First-principles data

HfSSe [P3m1, trigonal], two-dimensional (2D) nanosheet, 1-layer
functional: DFT-LDA
remark: doubtful: it includes the strain energy of another functional's geometry
E_f: -1.48 eV atom⁻¹

MnKS2(001) slab [C2/c, monoclinic], 9.7 Å thick
functional: revPBE
maximum local spin moment: 3.221 μB

GaInS2, Ge substituting for Ga in a sheet, 25% Ge doping
functional: DFT (PBEsol)
calculated largest spacing between adjacent energy levels near the Fermi level: 0.885 eV
calculated highest occupied to lowest unoccupied eigenvalue gap: 0.000 eV

cubic perovskite SnBaO3
functional: MACE-MPA-0 (machine-learned potential)
V/N: 14.6 A^3/atom
experiment: volume = 13.87 Å³/atom (diffraction)

zinc-blende HgTe(110) slab, 11.5 Å thick
functional: DFT (PBEsol)
γ_surf: 0.19 J m-2

alpha-BeCl2 [Ibam], Br substituting for Cl, 1 in 20
functional: r2SCAN+D3(BJ)
length of lattice vector a: 5.204 Å
b-axis length: 9.789 Å
lattice parameter c: 5.218 Å
average distance from the dopant site to its 2 nearest neighbors: 2.183 Å
ΔV/V (per-atom volumes): 1.355 %

Hg2SeTe(11-20) slab [R3m, rhombohedral], 6.7 Å thick
functional: PBE+D3
calculated electronic band gap: 1.14 eV

Ti2HfN2O [I4mm, tetragonal], neutral Ti vacancy defect (next to 5 N and 1 O), simulation box of 30 atoms
functional: DFT-LDA
electronic DOS in a window of about ±0.4 eV centered on the Fermi energy: 0.358 states/eV per atom

Sn2ZrGeSi2N8 [Pm, monoclinic]
functional: AM05
remark: doubtful: it includes the strain energy of another functional's geometry
E_mix (ref. Sn3GeSi2N8 and Zr3GeSi2N8, both Pm): -7.068 meV/atom

Sr2NF [R-3m, rhombohedral]
functional: PBE0@PBE
calculated electronic band gap: 3.22 eV

NbTaN2(010) slab [Pmm2, orthorhombic], 13.2 Å thick
functional: DFT (PBEsol)
electronic DOS in a window of about ±0.2 eV centered on the Fermi energy: 0.352 states/eV per atom

PdNa2C2(11-20) slab [P-3m1, trigonal], 4.5 Å thick
functional: HSE06@PBE
valence band maximum below the vacuum level: 3.87 eV

Mo2WTaP4 [Cm, monoclinic], neutral P vacancy defect (next to 3 Mo and 3 W), 24-atom cell, chemical potentials of the pure elements
functional: DFT-LDA
remark: doubtful: it includes the strain energy of another functional's geometry
E_form: 3.94 eV

SnGe3(11-20) slab [R3m, rhombohedral], H-capped slab of thickness 12.7 Å
functional: DFT (r2SCAN)
calculated electronic band gap: 0.47 eV

K3Sb [P63/mmc], (0001) surface, 21.4 Å film
functional: HSE06@PBE
valence band maximum below the vacuum level: 2.72 eV
experiment: K3Sb (phase not stated): ionisation energy = 2.6 eV (film, effective photoemission threshold of photocathode)

GaInAs2(11-20) slab [P3m1, trigonal], 10.5 Å thick
functional: DFT (PBE)
valence band maximum below the vacuum level: 4.99 eV

MoWSe2Te2 [P3m1, trigonal], Sb substituting for W (next to 6 Se), 16.7% Sb doping
functional: hybrid DFT (HSE06)
remark: doubtful: the moment doesn't fit the electron count, so bands are partly filled on this k-mesh
calculated highest occupied to lowest unoccupied eigenvalue gap: 0.000 eV
total magnetic moment per cell: 0.554 μB
maximum local spin moment: 0.179 μB

TiGeSi [Imm2, orthorhombic], Al substituting for Ge, 11.1% Al doping
functional: DFT (r2SCAN)
length of lattice vector a: 3.026 Å
b-axis length: 3.468 Å
lattice parameter c: 8.587 Å
average distance from the dopant site to its 12 nearest neighbors: 2.772 Å
ΔV/V (per-atom volumes): 0.237 %

Ru(10-10) slab, 11.8 Å thick
functional: DFT (PBE)
E_vac − EF: 4.81 eV
experiment: work function = 4.6 eV (single crystal, (10-10) face, recommended from several methods)

Ga2In2Te2SeS, two-dimensional (2D) nanosheet
functional: PBE+D3(BJ)
valence band maximum below the vacuum level: 5.54 eV

cubic VC(001) slab, 4.1 Å thick
functional: SevenNet-0 (machine-learned potential)
γ_surf: 1.52 J m-2
experiment: VC (Fm-3m): mean surface energy = 1.35 J/m²

SnSi2Ge3 [P3m1], (11-20) surface, 4.0 Å film, hydrogen-capped
functional: DFT (PBEsol)
surface formation energy with respect to the bulk and H2 molecules: 0.231 J m-2

Sn2In2Au5Ag7 [I-42m, tetragonal]
functional: DFT (PBEsol)
E_f: -0.09 eV atom⁻¹

ilmenite-type TiCoO3
functional: DFT (PBE)
electronic DOS in a window of about ±0.4 eV centered on the Fermi energy: 0.336 states/eV per atom
spin polarisation near the Fermi level: -98.67 %
maximum local spin moment: 2.590 μB
experiment: ordered moment = 3.08 μB (ilmenite, for Co, 1.5 K, neutron powder diffraction)

Cs2NaScF6 [Fm-3m]
functional: DFT (PBE)
calculated electronic band gap: 7.16 eV

W3Nb2(110) slab [C2/m, monoclinic], 8.5 Å thick
functional: AM05
electronic DOS in a window of about ±0.2 eV centered on the Fermi energy: 0.679 states/eV per atom

beta-HgS(110) slab, 8.3 Å thick
functional: DFT (r2SCAN)
average nearest-neighbor distance: 2.487 Å
distance between the top and bottom atomic planes of the slab: 6.669 Å
shortest interatomic distance d_min: 2.485 Å

Ga5P4As(010) slab [Cm, monoclinic], 7.8 Å thick
functional: DFT (PBEsol)
conduction band minimum below the vacuum level: 4.21 eV

anti-NiAs-type NbN(10-10) slab, 10.2 Å thick
functional: DFT (PBE)
electronic DOS in a window of about ±0.2 eV centered on the Fermi energy: 0.498 states/eV per atom

GaInScN3 [P21/m, monoclinic]
functional: DFT (PBEsol)
remark: doubtful: it includes the strain energy of another functional's geometry
E_f: -0.85 eV atom⁻¹

Ta4ZrC5 [Immm, orthorhombic]
functional: MACE-MPA-0 (machine-learned potential)
Voigt–Reuss–Hill shear modulus: 217.8 GPa
aggregate Young's modulus Y (VRH): 543.7 GPa
experiment: Ta4ZrC5 (Fm-3m): shear modulus = 178 GPa (298 K, about 91% dense), Young's modulus = 406.4 GPa (298 K, about 91% dense)

ZrSiC2 [R3m, rhombohedral]
functional: DFT-LDA
remark: doubtful: it includes the strain energy of another functional's geometry
E_f: 0.04 eV atom⁻¹